SnZr₃Ba₄O₁₂ [P4/mmm, #123], +2% biaxial strain in the (001) plane, other dimensions held by rigid-ion Morse (force field) => wavenumber of the lowest-lying optical phonon at the Brillouin zone centre (negative if imaginary) 62.03 1/cm
MoS₂, atomically thin sheet, +2% uniaxial strain along a shortest lattice vector by DFT-PBE => mean distance to the closest neighbouring atom 2.407 Å, distance between the outermost atomic planes 3.110 Å, minimum first-shell distance around S 2.407 Å, longest S bond length in the first coordination shell 2.425 Å, in-plane transverse strain -0.506 %
ordered ZnS₀.₈Se₀.₂ [R3m, #160] by PET-OMat-S (machine-learned potential) => shear modulus (VRH average) 32.50 GPa, Hill Young's modulus E_H 83.85 GPa, single-crystal elastic constant C11 113.0 GPa, single-crystal elastic constant C12 48.35 GPa, single-crystal elastic constant C13 36.95 GPa, single-crystal elastic constant C33 128.8 GPa
Sc₂Sb₂SeS₂Te₃, atomically thin sheet by HSEsol => calculated band gap 1.19 eV
Zr2Si3C3Sn2 [P3m1], at 2 GPa by DFT-PBE => density of states within about 0.2 eV of the Fermi energy 0.519 states/eV per atom
Cd₃Li [Fm3̄m, #225], at 3 GPa by DFT (LDA) => density of states within about 0.2 eV of the Fermi energy 0.249 states/eV per atom, Fermi velocity averaged over the Fermi surface 13.38 10⁵ m/s
AlMnBi₂O₆ [R3, #146] by DFT-PBEsol => E_f -1.81 eV per atom
ε-Fe₃N, +2% biaxial strain in the (11-20) plane by TPSS => density of states within about 0.2 eV of the Fermi energy 0.764 states/eV per atom, spin polarisation in the vicinity of the Fermi level -45.32 %, largest atomic spin magnetic moment 2.131 Bohr magnetons [experiment: unstrained Fe3N (P6322): ordered moment = 2 μB (powder, for Fe, SQUID magnetometry)]
Ti₄Ge₃C [Pm, #6] by DFT-PBE (remark: doubtful: the result may have an error that comes from the set-up or the analysis) => mean radius of the first coordination shell around the titanium site 2.412 Å
ordered HgSe₀.₅Te₀.₅ [P4/mmm, #123] by PET-OMat-S (machine-learned potential) => E_f 0.00 eV per atom
14H-SiC [P3m1, #156], +0.8% uniaxial strain along [1-100] by DFT-r2SCAN => average Poisson strain -0.105 %
PbSnS2 [Cm], -4.5% biaxial strain in the (010) plane by PET-MAD-S 1.6 (machine-learned potential) => mean atomic volume 24.5 Å3/atom
NbSSe [R3m, #160] by PBE+D3(BJ) => E_f -1.01 eV per atom
GeSb₂Se₄ [R3̄m, #166] by vdW-DF-C09 => ΔE relative to I4̄m2 94.05 meV atom⁻¹
TiZrC2 [P4/mmm] by PET-MAD-S 1.6 (machine-learned potential) => wavenumber of the lowest-lying optical phonon at the Brillouin zone centre (negative if imaginary) 227.7 1/cm
Sc₂O₃ [R3m, #160], at 4 GPa by AM05 => mean atomic volume 11.9 Å3/atom [experiment: Sc2O3 (Ia-3) at ambient pressure: volume = 11.89 Å³/atom (296 K, diffraction)]